crystal & symmetry & experimental value & method & cell volume per atom [A^3/atom] \\
\hline
cubic rubidium borohydride & F-43m, No. 216 & - & PET-OMAD-S+D3(BJ) (machine-learned potential) & 13 \\
InGaPAs & I2$_1$2$_1$2$_1$, No. 24 & - & GGA-PBEsol & 24 \\
ScYN$_2$ & C2, No. 5 & - & GGA-PBE & 13 \\
FeAlF$_5$ & Immm, No. 71 & volume 11.71 Å³/atom (diffraction) & GGA-PBEsol & 12 \\
PtCoGeSi & P4mm, No. 99 & - & GGA-PBEsol & 13 \\
bismuth telluride & R-3m, No. 166 & volume 33.95 Å³/atom (diffraction) & PBE+D3(BJ) & 34 \\
YRu$_2$Si$_2$ & I4/mmm, No. 139 & - & r²SCAN & 17 \\
dhcp Al & P63/mmc & Al (Fm-3m): volume 16.60 Å³/atom (diffraction) & EAM (force field) & 17 \\